Calculations on orthorhombic hafnium(IV) nitride (Hf3N4) (space group Pnma) with the learned potential PET-MAD, at its own relaxed structure and not DFT's yield a mean atomic volume of the MLFF-optimized structure of 12.98 Å3/atom, a MLIP formation energy (MLIP-relaxed structures) of -1.670 eV per atom and a MLIP energy above competing phases (MLIP-relaxed structures) of 228 meV per atom. When Hf3N4 (I-43d) is measured, the volume is 10.75 Å³/atom (diffraction). Calculations on LiWSbO6 (space group P312) with DFT (r2SCAN) yield a formation energy per atom of -1.9 eV per atom. With r2SCAN+rVV10, we obtain for trigonal TaVSbTe6 (space group P3) a density ρ of 7.12 g/cm³, a decomposition energy ΔEd (compound minus competing phases) of 62 meV per atom, an atomization energy per atom of 3.76 eV per atom and a density of states at the Fermi level of 0.44 per eV per atom. Calculations on orthorhombic Mg4Ni2RuO8 (space group Pmmn) with r2SCAN+U yield a K0 of 155 GPa. Calculations on monoclinic Al2MoO6 (space group P2_1/c) with DFT (r2SCAN) yield a density ρ of 4.49 g/cm³, a decomposition energy ΔEd (compound minus competing phases) of 67 meV per atom and an atomization energy per atom of 6.03 eV per atom. With r2SCAN+rVV10, we obtain for tetragonal CdZnSn2Sb4 (space group P-42c) a volume of 33 Å3/atom. With hybrid DFT (HSE06), we obtain for Fe2TiO5 (space group Cc) a largest atom-resolved magnetic moment of 3.92 μB, a μ_0M_s of 0.00 T and an energy of the lowest non-ferromagnetic order relative to the ferromagnetic state of -191 meV per magnetic atom. With DFT (r2SCAN), we obtain for the (110) orthorhombic Mn3IrAl surface (space group P2_12_12_1) a surface energy σ of 2.0 J m-2. Calculations on trigonal FeSc2TaS6 (space group P3m1) with r2SCAN+rVV10 yield a largest atom-resolved magnetic moment of 3.56 μB, a μ_0M_s of 0.00 T, an absolute value of the spin polarization at EF of 0.00 % and an energy of the lowest non-ferromagnetic order relative to the ferromagnetic state of -20 meV per magnetic atom. Calculations on tetragonal Mn2FeB2 (space group P4/mbm) with DFT (r2SCAN) yield a largest atom-resolved magnetic moment of 2.38 μB, a μ_0M_s of 1.71 T, an absolute value of the spin polarization at EF of 42 % and an energy of the lowest non-ferromagnetic order relative to the ferromagnetic state of 47 meV per magnetic atom. Calculations on monoclinic Ir2Si3 (space group P2_1/c) with DFT (r2SCAN) yield a volume of 16 Å3/atom. With r2SCAN+rVV10, we obtain for the (110) monoclinic CuFe2HfC2O4F12 surface (space group C2/c) (remark: may be polar) a surface energy σ of 0.5 J m-2. Calculations on monoclinic Cu3Os4O12 (space group C2/m) with r2SCAN+U (remark: the magnetic order is undecided) yield a net spin moment of 0.0 μB per atom. Calculations on hexagonal CoGaAl2 (space group P6_3/mmc) with DFT (r2SCAN) yield a density ρ of 5.49 g/cm³, an atomization energy per atom of 3.98 eV per atom and a density of states at the Fermi level of 0.191 per eV per atom. Calculations on monoclinic YMo2Mn (space group P2_1/m) with DFT (r2SCAN) yield a net spin moment of 0.0 μB per atom. Calculations on the (100) orthorhombic Na2MgPb surface (space group Cmcm) with DFT (r2SCAN) yield a WF of 2.9 eV. With DFT (r2SCAN), we obtain for rhombohedral Zr3Cd2B4 (space group R-3m) (plane: (0 0 1), along: 1 0 0) a (001)[100] ideal shear strength of 2.4 GPa and a shear strain at peak stress of 5 %. With r2SCAN with spin-orbit coupling, self-consistent, we obtain for tetragonal Fe2Pd2Pt (space group I4/mmm) a magnetic anisotropy constant K (r²SCAN, self-consistent) of 3.44 MJ/m³ and a self-consistent r2SCAN magnetic anisotropy energy per magnetic atom of 0.755 meV. Calculations on orthorhombic Fe2SiO3Se (space group Ima2) with r2SCAN+rVV10 yield a largest atom-resolved magnetic moment of 3.41 μB, a μ_0M_s of 0.00 T, an absolute value of the spin polarization at EF of 0.00 % and an energy of the lowest non-ferromagnetic order relative to the ferromagnetic state of -88 meV per magnetic atom. Calculations on tetragonal AuIn2AsTe2 (space group I-42m) with DFT (r2SCAN) yield a density ρ of 6.42 g/cm³, a decomposition energy ΔEd (compound minus competing phases) of 7 meV per atom and an atomization energy per atom of 2.95 eV per atom. Calculations on orthorhombic Ba5GeN2 (space group Pmmn) (spin polarisation off) with DFT (r2SCAN) yield a formation energy per atom of -0.6 eV per atom. With DFT (r2SCAN), we obtain for monoclinic Y6CrGe (space group P2_1/m) a formation energy per atom of -0.2 eV per atom. With DFT (r2SCAN), we obtain for orthorhombic Tm4OsTe (space group Pnma) a formation energy per atom of -0.7 eV per atom. Calculations on Fe4Ni2Pt (space group C2/m) with DFT (r2SCAN) yield a calculated band-gap energy of 0.0 eV.